Calculated properties

Calculations on Bi₂CuInO₆ [P1] with r²SCAN+rVV10 yield an atomic volume of 13.1 Å³/atom.
Calculations on Li2FeP4O12 [Pmna] with HSE06 yield an atomic volume of 12.2 Å³/atom.
With r2SCAN, we obtain for Mn4N3 [Pm-3m] an atomic volume of 10.1 Å³/atom.
Calculations on Mg₂Fe₅Cu₂CdAl₆ [P4/mmm] with r²SCAN+rVV10 yield an atomic volume of 13.6 Å³/atom.
With r2SCAN, we obtain for NbMo₃N₄ [P6₃mc] an atomic volume of 10.2 Å³/atom.
Calculations on K2NiF4-type Sr₂TiO₄ with PBE0 yield an atomic volume of 13.5 Å³/atom. Experiment gives Sr2TiO4 (I4/mmm) a volume of 13.58 Å³/atom (diffraction).
With r2SCAN, we obtain for YFeN2 [Pnma] an atomic volume of 12.2 Å³/atom.
With r2SCAN, we obtain for ZnIn₂SiN₄ [P4̄2m] an atomic volume of 12.7 Å³/atom.
With r2SCAN, we obtain for BaLaSbO₅ [P2₁2₁2₁] an atomic volume of 15.2 Å³/atom.
With r2SCAN, we obtain for ScGa₃O₃ [P4̄m2] an atomic volume of 13.7 Å³/atom.
Calculations on 2H-CuFeO2 [P63/mmc] with r²SCAN+U yield an atomic volume of 11.4 Å³/atom. When it is measured, the volume is 11.42 Å³/atom (diffraction).
Calculations on MgAl₂SiO₆ [Cmcm] with r2SCAN yield an atomic volume of 9.3 Å³/atom.